DFT results

ordered BaZr0.5Ti0.5N2 (P4mm, no. 99) (+2.4% biaxial strain in the (001) plane) was studied in GGA-PBEsol, where its volume equals 17.1 Å³/atom. Within r²SCAN+rVV10, SnSb2Se2Te2 (R3m) is found to have a volume of 29.9 Å³/atom. Ti6BP2 (P-62m) was studied in LDA, where its volume equals 13.3 Å³/atom. RbMgSbCl6 (P312, no. 149) was studied in r²SCAN, where its volume equals 31.8 Å³/atom. Within r²SCAN+D3(BJ)-ATM, Zr4AlB7 (P-6m2, no. 187) is found to have a volume of 11.1 Å³/atom. BiSb3S4Te2 (Cm, no. 8) was studied in HSE06+D3(BJ), where its volume equals 25.8 Å³/atom. RbNaS (P4/nmm, no. 129) (+1% uniaxial strain along [001]) was studied in PBEsol+D3(BJ), where its volume equals 25.6 Å³/atom. As measured, unstrained RbNaS (P4/nmm) has a volume of 27.78 Å³/atom (diffraction). Pt6SnPb5 (R32, no. 155) (-1.5% biaxial strain in the (0001) plane) was studied in OFR2, where its volume equals 21.2 Å³/atom. Within EAM (force field), CoNi3Al8 (Pm-3m, no. 221) is found to have a volume of 14.9 Å³/atom. Within HSE06, Ti4WRu3 (P4/mmm, no. 123) is found to have a volume of 14.7 Å³/atom. Within GGA-PBEsol, Zn3STeSe (Cc, no. 9) is found to have a volume of 22.9 Å³/atom. V2TiO5 (Cmcm, no. 63) was studied in r²SCAN, where its volume equals 11.3 Å³/atom. Within vdW-DF3-opt1, cristobalite-type boron orthophosphate is found to have a volume of 10.4 Å³/atom. Experimentally, it has a volume of 10.38 Å³/atom (diffraction). Sc3AlO (P6_3/mmc, no. 194) was studied in r²SCAN, where its volume equals 17.1 Å³/atom. Ca4Po3Te (Pm-3m, no. 221) was studied in r²SCAN, where its volume equals 34.3 Å³/atom. NaAlH4 (Cmcm) was studied in GGA-PBEsol, where its volume equals 12.8 Å³/atom. Experimentally, NaAlH4 (I41/a) has a volume of 11.92 Å³/atom (diffraction). Zn2AlBiO6 (R3, no. 146) was studied in MACE-MPA-0 (machine-learned potential), where its volume equals 11.3 Å³/atom. Within GGA-PBEsol, La4ZrPb3O4 (I4mm, no. 107) is found to have a volume of 23.6 Å³/atom. Within LDA, MgLaNO (P4/mmm, no. 123) is found to have a volume of 14.8 Å³/atom. Within PET-MAD-S 1.6 (machine-learned potential), ordered Ge0.25Si0.75O2 (Cmmm, no. 65) is found to have a volume of 8.2 Å³/atom. PdPt2TeS5 (Cm, no. 8) was studied in rVV10, where its volume equals 20.7 Å³/atom. Sb2AsSe (C2/m, no. 12) was studied in HSE06, where its volume equals 24.9 Å³/atom. LuCoPO (P4/nmm, no. 129) (-1.5% biaxial strain in the (001) plane) was studied in r²SCAN+rVV10, where its volume equals 13.4 Å³/atom. Within HSE06, CuGaGe2O6 (R3, no. 146) is found to have a volume of 9.8 Å³/atom.